Calculated properties

Task: estimate the DFT (PBEsol) result for zeta′-Au5Sn.
Answer: ratio of the highest to the lowest resistivity by direction 1.23, phonon-limited resistivity at 300 K along the best direction 12.18 μΩ cm, resistivity at 300 K of a square wire 8 nm wide 23.7 μΩ cm, Drude lifetime of the electrons at 300 K 9.2 fs, plasma energy in PBEsol 6.39 eV and phonon-limited resistivity at 77 K by Ziman's formula 2.98 μΩ cm

Task: estimate the r2SCAN meta-GGA result for PdSe2 in Pa-3.
Answer: density 7.24 g/cm³, energy above competing phases 43 meV/atom, cohesive energy 3.33 eV/atom and states at Fermi level 0.60 per eV per atom
In the lab, PdSe2 (distorted pyrite-type orthorhombic, Pbca) shows a density of 6.77 g/cm³.

Task: estimate the a constant relaxation time in r²SCAN with spin-orbit coupling result for trigonal RbLiCd2Bi2 in P-3m1, no. 164 (temperature: 300, doping: 20).
Answer: Seebeck coefficient with 10²⁰ electrons per cm³ at 300 K from the bands alone -45 μV/K and Seebeck coefficient with 10²⁰ holes per cm³ at 300 K from the bands alone 150 μV/K

Q: What does HSE06 hybrid DFT give for Cs5CuI4 in P4/m?
A: The calculated band gap is 2.2 eV.

Task: estimate the BEEF-vdW result for YbGaSn in P63/mmc.
Answer: energy of formation -0.5 eV per atom

Task: estimate the r²SCAN+rVV10 result for orthorhombic ZnCl2.
Answer: change of the mean refractive index with pressure 40.53 10⁻³ per GPa, largest stress-optic coefficient 14.7 per TPa, largest acousto-optic figure of merit for longitudinal sound 33.66 10⁻¹⁵ s³/kg and largest Brillouin figure n⁷p²/ρv 383.3 10⁻⁹ m² s/kg

Q: What does r2SCAN meta-GGA give for wurtzite ZnTe in P63mc, no. 186?
A: The largest coupling of a longitudinal thickness vibration is 0.2 %, the largest longitudinal piezoelectric strain coefficient is 1.7 pC/N, the largest longitudinal piezoelectric stress coefficient is 0.15 C/m², the largest transverse coefficient e31,f of a clamped film is 0.05 C/m², the largest longitudinal piezoelectric voltage coefficient is 18.0 mV m/N and the largest harvesting figure e31,f²/ε is 0.0 GPa.

Task: estimate the r2SCAN meta-GGA result for Ba5Nb8O18 in P4/mmm.
Answer: width of the hyperbolic range of photon energy 0.00 eV, chroma C* 10, lightness L* 51, redness a* -3, yellowness b* 10 and least plasma energy over polarisations 2.00 eV

Task: estimate the a learned potential, harmonic, on a structure that the potential relaxed and DFT didn't result for HfH3 in Pm-3n.
Answer: lowest optical phonon at Γ (negative if imaginary) by a learned potential 149 cm⁻¹, highest phonon at Γ without the LO shift by a learned potential 1456 cm⁻¹, lowest phonon among the waves that double the cell (negative if imaginary) by a learned potential -53 cm⁻¹, most imaginary phonon (negative, or 0 if there is none) by a learned potential -53 cm⁻¹ and top of the phonon spectrum by a learned potential 1456 cm⁻¹

Q: What does r²SCAN+rVV10 give for RbAsSe2 in P21/c?
A: The volume is 34 Å³ per atom.
Experiment gives RbAsSe2 (C2/c) a volume of 32.94 Å³/atom (diffraction).

Q: What does r2SCAN meta-GGA give for tetragonal Zr2Cu2Ga in P4/mbm, no. 127?
A: The energy of formation is -0.3 eV per atom.

Q: What does r2SCAN meta-GGA give for hexagonal BiTaSe2 in P-6m2, no. 187?
A: The density is 9.37 g/cm³, the cohesive energy is 4.48 eV/atom and the states at Fermi level is 0.284 per eV per atom.